DFT results

| compound | space group | case | functional | remark | result | measured |
|---|---|---|---|---|---|---|
| NbTiC2 | R-3m | - | PBEsol | - | volume per atom 10.5 A^3/atom | - |
| HfTiBN | Cmcm | - | r2SCAN | - | net spin moment 0.00 Bohr magnetons per atom | - |
| Al3CuMg3Si2 | P-62m | - | r2SCAN | - | density 3.00 g/cc; E_hull (compound itself excluded from the hull) 37 meV atom⁻¹; cohesive energy 3.37 eV per atom; total DOS at the Fermi energy 0.29 per eV per atom | - |
| DyMg5CuAg3 | R3m | - | PBEsol, quasi-harmonic to first order | - | direction-averaged linear CTE at 300 K from PBEsol 21.9 ppm/°C; average Grüneisen parameter at 300 K (PBEsol) 1.90; thermal pressure coefficient αK_T at 300 K (PBEsol) 3.98 MPa/K | - |
| MgRhH | I4/mmm | - | r2SCAN+rVV10 | - | volume per atom 10.9 A^3/atom | - |
| Ag2Sr2I | R-3m | - | r2SCAN+rVV10 | - | minimum plasma energy over polarizations 1.47 eV; solar absorptance of a flat surface 51 %; −Re(ε)/Im(ε) at a wavelength of 1550 nm 0.79; 1550 nm reflectivity 62 %; reflectance contrast between polarisations at 1550 nm 46 points | - |
| SnLaLiSi | Cmcm | pair: Si Sn | PET-MAD scaled to r2SCAN, in a cluster expansion on structures that the potential relaxed and DFT didn't | or higher | onset temperature of the fully disordered phase (DFT-scaled ML-potential cluster expansion) 4000 K | - |
| Cu2Sr2I | P-6m2 | - | PBEsol | - | resistivity of a square wire of width 8 nm at 300 K 23.7 μΩ-cm | - |
| Cu2BaO2 | I41/amd | - | HSE06 | - | volume per atom 16.6 A^3/atom | volume 16.48 Å³/atom (diffraction) |
| MgLaGeH | P-6m2 | - | r2SCAN | - | net spin moment 0.00 Bohr magnetons per atom | - |
| copper(I) tetracyanoborate | P-43m | - | r2SCAN+rVV10 | - | ΔEf 0.22 eV per atom | - |
| NaSrHg2 | P4/nmm | - | r2SCAN, from the optical spectrum | - | plasma frequency of the conduction electrons 4.14 eV | - |